orthorhombic Ni₄ZrHf₂Ge₂Si₂ in Imm2 was studied in PBEsol, where its V/N equals 14.1 Å³/atom.
Within r²SCAN, orthorhombic Cu₅Co₂(100) surface in Immm (slab thickness = 6.1 Å) is found to have a work function φ of 4.36 eV.
Within PBEsol, W substituting for Hf (14-fold site) in Hf4O in C2/c (1 in 24) is found to have a substitutional energy of 1.93 eV.
Within HSE06, a (11-20) film of SrMgZn2Ge2 (about 9 Å thick (on the ordered crystal's own axes), with Cd for the outermost Zn) is found to have a computed Eg of 0.00 eV.
A neutral bismuth interstitial in triclinic Bi₅SbSe₂Te₇ in P1 (vs. pure elements, 30 atoms/cell) was studied in PET-OMat-S+D3(BJ) (machine-learned potential), where its defect formation enthalpy ΔHf equals 2.19 eV.
Within rev-vdW-DF2, monoclinic Sc₂Sb₂S₃Te₃ in Pm is found to have a V/N of 27.3 Å³/atom.
hexagonal Sn₂GaLa₆(101̄0) surface in P6̄2m (slab thickness = 14.1 Å) was studied in HSE06, where its computed Eg equals 0.00 eV.
monoclinic CdAuCs₂O(010) surface in P2₁/m (slab thickness = 9.7 Å) was studied in r²SCAN, where its γ_surf equals 0.27 J/m².
rhombohedral Sn₄CuCo₂(101̄1) surface in R3̄m (slab thickness = 10.5 Å) was studied in MACE-MPA-0 (machine-learned potential), where its γ_surf equals 0.88 J/m².
Within LDA, trigonal Sn₃Ti₂S₈Se₂ in P3m1 (remark: doubtful: the smearing may have much effect on the result) is found to have a computed electronic gap between occupied and empty levels of 0.047 eV.
Within EV93, monoclinic Sc₆SiS₅(010) surface in C2/m (slab thickness = 11.0 Å) is found to have a DOS near EF (about ±0.2 eV) of 0.571 states/eV per atom.
Within PBEsol, trigonal MnTiSrBaSe₆ in P3m1 is found to have a net magnetization of 0.28 μ_B/atom.
Fe4Co3 in I4/mmm was studied in HSE06 (remark: doubtful: it includes the strain energy of another functional's geometry), where its formation energy equals -0.38 eV/atom.
A (110)-cut slab of SnPb₃Se₄ (~12 Å thick ({100} of the parent cubic lattice)) was studied in HISS, where its EA equals 3.24 eV.
The neutral rubidium vacancy in rhombohedral CuK₂RbCs₂Sb₂ in R3̄m (cell size N_atoms = 32) was studied in vdW-DF2, where its M_tot per cell equals 0.995 μ_B and its largest atomic spin magnetic moment equals 0.035 μ_B.
Germanium replacing niobium in cubic SnNb₃ (1 out of 24) was studied in r²SCAN, where its a equals 5.303 Å, its average bond length at the dopant site (14 nearest neighbors) equals 3.112 Å and its volume change per atom equals -0.106 %.
14H polytype of PbI₂ was studied in r²SCAN+rVV10+SOC, where its V/N equals 42.1 Å³/atom. In the lab, PbI2 (R-3m) shows a volume of 41.84 Å³/atom (diffraction).
Silver replacing magnesium (site 1 of 4) in tetragonal SnIn₂Mg₉ in P4/mmm (1 out of 36) was studied in BEEF-vdW, where its substitutional energy equals -0.03 eV.
Within r²SCAN+D3(BJ), tin replacing gallium in tetragonal GaZn₂LiSe₄ in I4̄2m (1 out of 4) is found to have a substitutional energy of 1.76 eV.
Within r²SCAN, tetragonal CoRh₈(001) surface in I4/mmm (slab thickness = 7.5 Å) (remark: not the ground state) is found to have a net magnetization of 0.69 μ_B/atom.
orthorhombic CoHfSi in Pnma was studied in r²SCAN+rVV10+SOC, where its DOS near EF (about ±0.4 eV) equals 0.640 states/eV per atom.
Selenium replacing arsenic (4-fold site) in orthorhombic Ba₃PAs in Cmmm (1 out of 6) was studied in r²SCAN (remark: doubtful), where its substitutional energy equals -1.16 eV.
Within PBEsol, trigonal CrLiCs₂Br₆(101̄0) surface in P3̄m1 (slab thickness = 12.9 Å) is found to have a computed Eg of 1.55 eV.
tetragonal Al₂In₆Ba in P4/mmm was studied in MACE-MPA-0 (machine-learned potential) (remark: doubtful: it relaxed to a cell whose proportions differ from the given one's by over 8%), where its V/N equals 27.2 Å³/atom.